Simulation summary

At the r²SCAN level, Lu2(CN2)3 [C2/m, monoclinic] shows a volume per atom of 15.3 A^3/atom. In experiments on Lu2(CN2)3 (R32), the volume is 15.16 Å³/atom (293 K, diffraction). According to r²SCAN, HfOs [Cmcm, orthorhombic] has a volume per atom of 17.7 A^3/atom. When HfOs (Pm-3m) is measured, the volume is 16.99 Å³/atom (diffraction). At the HSE level, NaAlZrO4 [Pnma] shows a formation enthalpy of -3.02 eV per atom. According to r²SCAN, Mg2SiO4 [Fd-3m] has a self-trapped hole (STH) binding energy of 0.86 eV and a self-trapped hole level depth of 2.22 eV. According to r²SCAN+rVV10, against HSE06's band edges, Zn_{Ga} in defect chalcopyrite HgGa2S4 [I-4, tetragonal] has a defect donor level below the conduction band edge of 1.96 eV, a dopant acceptor ionization energy EA − EV of 0.74 eV and a depth of the defect's deepest level from the nearer band edge of 0.74 eV. According to HSE, Ca3LaN3 [P63/mmc, hexagonal] has a theoretical band gap of 1.75 eV. At the learned potential, on a structure that it relaxed and DFT didn't level, a (001) slab of W2SiB2 [Pmmn, orthorhombic] shows a H adsorption energy from a machine-learned potential (geometry optimized with that potential, not DFT) of -0.12 eV. According to GGA-PBEsol, V2GaB2 [Cmmm] has a calculated density of 6.45 g/cm^3, a formation energy ΔEcp relative to the most competing phases of 158 meV/atom and a DOS at the Fermi level of 0.81 per eV per atom. According to HSE, Ag2VO2(PO4) [C2/m, monoclinic] has a total magnetic moment per atom of 0.00 μB per atom. According to r²SCAN, a (211) slab of Ac3AlN [Pm-3m, cubic] has a workfunction of 2.63 eV. At the HSE level, Co4P3S [Pm, monoclinic] shows a theoretical band gap of 0.00 eV. According to r²SCAN, SrCa2GeS4 [P21/c] has a formation enthalpy of -1.87 eV per atom. According to LDA, Ca2Pd6Si [R-3m] has a volume per atom of 16.5 A^3/atom. At the GGA-PBEsol level, Ti4Cd4InB6 [P3m1] shows a volume per atom of 13.2 A^3/atom. At the r²SCAN+rVV10 level, CsLiPt8Cd2In13 [P-4m2, tetragonal] shows a volume per atom of 21.8 A^3/atom. At the HSEsol level, Mg3(PO4)2 [P21/c, monoclinic] shows a theoretical band gap of 6.58 eV.